First-principles data

formula & space group & system & theory & remark & result & lab value \\
\hline
tetragonal Sc8TeSe3 & I4mm, No. 107 & - & MACE-MPA-0 (machine-learned potential) & - & lowest q = 0 optical phonon frequency ν_opt (minus sign if imaginary) -29.26 cm⁻¹ & - \\
tetragonal MgV4Co5 & P4/mmm, No. 123 & - & r²SCAN & - & formation energy -0.14 eV per atom & - \\
monoclinic C21H12OSe2 & P2/c, No. 13 & - & rVV10 & - & directionally averaged hole effective mass (harmonic mean) 1.254 mₑ; Hill shear modulus 5.43 GPa; Hill-averaged Young's modulus 14.42 GPa; Poisson's ratio ν_H in the Hill approximation 0.328 & - \\
K2MnGeF6 & R-3 & spins up-up-down & AM05 & - & net magnetic moment μ 0.17 μ_B/atom & - \\
Li2PbMnCl6 & P-1 & spins parallel & GGA-PBEsol & - & atomic volume 23.3 Å³ per atom & - \\
tetragonal HfTiRuFe & P4mm, No. 99 & - & r²SCAN & - & theoretical band gap 0.00 eV & - \\
tetragonal FeCoIn & I4mm, No. 107 & - & LDA & - & atomic volume 13.2 Å³ per atom & - \\
orthorhombic SrCuO2 & - & +3.38% shear deformation between [001] and [100] & GGA-PBEsol & - & D(E) averaged from about 0.2 eV below to about 0.2 eV above E_F 0.170 states/eV per atom; E(ε) − E(0) 1.752 meV per atom; tangential stress 1.177 GPa & - \\
monoclinic YInN2 & C2/m, No. 12 & - & SevenNet-l3i5+D3(BJ) (machine-learned potential) & - & bulk modulus K 160 GPa & - \\
PbBPO5 & P3121 & at 6 GPa & GGA-PBEsol & - & atomic volume 11.3 Å³ per atom & PbBPO5 (P3121) at ambient pressure: volume = 11.55 Å³/atom (diffraction) \\
monoclinic CoRu5Sn6 & C2/m, No. 12 & - & r²SCAN & doubtful & atomic volume 19.4 Å³ per atom & - \\
monoclinic SrLaGa8 & C2/m, No. 12 & +1% equibiaxial strain in (001) & r²SCAN & - & unit-cell parameter a 11.39 Å; unit-cell edge length b 4.509 Å; c lattice constant 8.837 Å; mass per unit volume 6.245 g/cm3; ⟨d_NN⟩ 2.718 Å; distance from gallium to the closest atom in its first coordination shell 2.506 Å & - \\